When Gd3ScC in Pm-3m (on the lattice of Gd3ScO) is calculated with PBEsol+SOC (remark: doubtful), the total magnetic moment per atom is 4.42 μ_B/atom.

When CaMn2Bi2 in P21/m is calculated with PBEsol (remark: not the ground state), the total magnetic moment per atom is 1.34 μ_B/atom.

When ordered Mo0.5W0.5Au5 in #12 is calculated with HISS, the total magnetic moment per atom is 0.08 μ_B/atom.

We ran optB86b-vdW+U on Cd2VO4 in #12 and found that its total magnetic moment per atom is 0.14 μ_B/atom.

When Ni8Sn in #139 ((001) plane strained biaxially by +3%) is calculated with HSE03 (remark: doubtful: the cell isn't fully relaxed), the total magnetic moment per atom is 0.67 μ_B/atom.

When Pd2Co3In3 in P-62m is calculated with PBEsol, the total magnetic moment per atom is 0.49 μ_B/atom.

When Zr2VFe3 in #166 is calculated with LDA (remark: doubtful: it relaxed to a cell whose proportions differ from the given one's by over 8%), the total magnetic moment per atom is 0.12 μ_B/atom.

When VSeBr in #11 (pressure: 4 GPa) is calculated with MN15-L, the total magnetic moment per atom is 0.67 μ_B/atom.

When SrEuCu2As2 in #164 is calculated with optB86b-vdW+U, the total magnetic moment per atom is 1.17 μ_B/atom.

We ran PBEsol on FeCo4Pd in #156 and found that its total magnetic moment per atom is 1.54 μ_B/atom.

We ran HSE06 on Gd3HfO in P-4m2 and found that its total magnetic moment per atom is 0.00 μ_B/atom.

When D019 WCo3 in #194 (under biaxial strain of -3% in the (0001) plane, other dimensions fixed) is calculated with HSE06, the total magnetic moment per atom is 0.63 μ_B/atom.

We ran HSEsol on NbAgCo4 in #216 (remark: doubtful) and found that its total magnetic moment per atom is 1.05 μ_B/atom.

When Co3PdC in #221 is calculated with HSE06, the total magnetic moment per atom is 1.26 μ_B/atom.

As measured, unstrained Fe3Sn (P63/mmc) has a saturation moment per atom of 1.7 μB (single crystal, 2 K, SQUID magnetometry). We ran PBEsol on D019 Fe3Sn in P63/mmc (+1% uniaxial strain along [1-100]) and found that its total magnetic moment per atom is 1.65 μ_B/atom.

When MoRhNi in #194 is calculated with HSE06, the total magnetic moment per atom is 0.52 μ_B/atom.

When Fe2Al3 in #164 (using the Fe2Ga3 cell parameters) is calculated with r2SCAN, the total magnetic moment per atom is 0.85 μ_B/atom.

We ran HSE06 on MnFePt2Ni8 in C2/m and found that its total magnetic moment per atom is 1.28 μ_B/atom.

When NaNdSe2 in #166 is calculated with PBEsol, the total magnetic moment per atom is 0.75 μ_B/atom.

When TbRu2B2 in #139 (uniaxial [110] strain of -1%) is calculated with r2SCAN, the total magnetic moment per atom is 1.23 μ_B/atom.

In experiments on MnFeAl2 (alloy, Pm-3m), the saturation moment per atom is 0.4725 μB (5 K, vibrating sample magnetometry). When MnFeAl2 in Fm-3m is calculated with r2SCAN, the total magnetic moment per atom is 1.35 μ_B/atom.

Experimentally, unstrained Fe3Al (Fm-3m) has a saturation moment per atom of 1.3 μB. We ran r²SCAN+SOC on Fe3Al in #225 ((001) plane strained biaxially by +2%) and found that its total magnetic moment per atom is 1.85 μ_B/atom.

When K2MnCl5Br in #107 is calculated with optB88-vdW, the total magnetic moment per atom is 0.33 μ_B/atom.

Measurements on CrCo2In (Fm-3m) find a saturation moment per atom of 0.295 μB (L2_1, 5 K). We ran PBEsol+SOC on CrCo2In in #225 and found that its total magnetic moment per atom is 0.79 μ_B/atom.